Simulation summary

| Crystal | Space group | Case | Theory | Remark | Computed lowest direct band-gap energy E_dir [eV] | experiment |
|---|---|---|---|---|---|---|
| HgP2 | Pna21 | (100) surface, 4.9 Å film | DFT-HSE06 | - | 2.097 | - |
| TiSn3S7Se | Pm | - | DFT (LDA) | doubtful: the gap is so narrow that the bands may be crossed or inverted | 0.582 | - |
| GaAl2As3 | Cmc21 | (010) surface, 10.4 Å film | DFT-PBEsol | - | 1.353 | - |
| Pb₂SnSSe₂ | Imm2 | (100) surface, 6.3 Å film | DFT-HSE06 | - | 0.687 | - |
| MgCu₂SiS₄ | I4̄2m | (100) surface, 8.1 Å film | DFT-HSE06 | - | 2.113 | bulk MgCu2SiS4 (orthorhombic, Pmn21): band gap 3.2 eV |
| ScAg₂InO₄ | P3̄m1 | (101̄0) surface, 11.2 Å film | DFT-HSE06 | - | 2.614 | - |
| SrSn₂Te₃ | P3̄m1 | (112̄0) surface, 9.0 Å film | DFT-HSE06 | - | 1.852 | - |
| Y2ScAlO6 | R-3 | (11-20) surface, 5.5 Å film | DFT-HSE06 | - | 5.106 | - |
| ordered HfS₁.₅Se₀.₅ | Pm | 2D form, 2 layers | r²SCAN+D3(BJ) | - | 1.288 | - |
| CdHg2Te3 | I-4m2 | (100) surface, 4.6 Å film | DFT-HSE06 | - | 2.081 | - |
| ordered Cd₀.₅Zn₀.₅S | I4̄2d | (110) surface, 7.9 Å film | HSE12s | - | 3.143 | - |
| ordered Cd₀.₂Hg₀.₈Se₀.₄Te₀.₆ | R3m | (112̄0) surface, 9.0 Å film | DFT-r2SCAN | doubtful: the cells may differ in a second way, such as a distortion that only some of them made, so their differences needn't come from the stated change | 1.021 | - |
| SiTe | Cmc21 | - | HISS+SOC | - | 1.363 | - |
| ordered Mg₀.₅Cd₀.₅S | Pmc2₁ | (010) surface, 21.1 Å film | r²SCAN+D3(BJ)-ATM | - | 2.719 | - |
| Mg₂La₂Sb₂N | I4/mmm | (100) surface, 9.1 Å film | DFT-HSE06 | - | 0.322 | - |
| ordered In₀.₅Ga₀.₅N | Pmc2₁ | - | DFT-HSE06 | - | 1.607 | In0.5Ga0.5N (alloy, wurtzite, P63mc): band gap 1.75 eV (film, 295 K, optical absorption) |